Simulation summary

With DFT-r2SCAN, we obtain for Cd4Se3S in P-43m a volume of 28 Å³ per atom.

Calculations on ordered InTe0.5Se0.5 in P4/mmm with DFT-r2SCAN yield a volume of 28 Å³ per atom.

Calculations on AgGaSbCl in R3m with DFT-PBE yield a volume of 29 Å³ per atom.

With MACE-MPA-0 (machine-learned potential), we obtain for Ge2BiSb3Te8 in Pm a volume of 31 Å³ per atom.

With SevenNet-0+D3(BJ) (machine-learned potential), we obtain for CuAg3In4S8 in Pm a volume of 23 Å³ per atom.

Calculations on cubic boron arsenide in F-43m with DFT-PBE yield a volume of 14 Å³ per atom. As measured, it has a volume of 13.63 Å³/atom (diffraction).

With DFT-PBE, we obtain for HfNbCN in P4/mmm a volume of 12 Å³ per atom.

With SevenNet-l3i5+D3(BJ) (machine-learned potential), we obtain for CsRbFCl in P4mm a volume of 34 Å³ per atom.

With PBEsol+U, we obtain for TlInV2O6 in R3 a volume of 22 Å³ per atom.

With MACE-MPA-0+D3(BJ) (machine-learned potential), we obtain for HfZr2TiSO7 in C2 a volume of 15 Å³ per atom.

With DFT-PBE, we obtain for ordered Sn0.5Si0.5O2 in C2 a volume of 19 Å³ per atom.

With CHGNet 0.3.0 (machine-learned potential), we obtain for BaPtSi in P213 a volume of 25 Å³ per atom.

Calculations on SiGe7 in P-43m with DFT-PBEsol yield a volume of 23 Å³ per atom.

With MACE-MPA-0 (machine-learned potential), we obtain for Sr2HfPbO6 in P4/mmm a volume of 15 Å³ per atom.

Calculations on Mg2Sc in P63/mmc with DFT-r2SCAN yield a volume of 24 Å³ per atom.

With DFT-r2SCAN, we obtain for Cs3K in Fm-3m a volume of 108 Å³ per atom.

With EAM (force field), we obtain for CrB-type ZrNi (remark: doubtful: it relaxed to a cell whose proportions differ from the given one's by over 8%) a volume of 16 Å³ per atom. Experimentally, it has a volume of 16.65 Å³/atom (diffraction).

With DFT-PBEsol, we obtain for FeCoSi2 in P21 a volume of 11 Å³ per atom.

Calculations on GeSb2SeTe3 in R3m with rev-vdW-DF2 yield a volume of 30 Å³ per atom.

With revPBE+D3(BJ), we obtain for ordered InAs0.5Sb0.5 in P-4m2 a volume of 31 Å³ per atom.

With SevenNet-l3i5 (machine-learned potential), we obtain for AlI3O9 in P63 a volume of 15 Å³ per atom.

With SevenNet-0 (machine-learned potential), we obtain for potassium bismuth sulfide (KBiS2) in P4/mmm a volume of 26 Å³ per atom. In experiments on KBiS2 (R-3m), the volume is 27.18 Å³/atom (293 K, diffraction).

Calculations on MgZnSiO4 in Imma with DFT-PBE yield a volume of 10 Å³ per atom.

With PBE+D3(BJ), we obtain for Sb2SeSTe in Pm a volume of 27 Å³ per atom.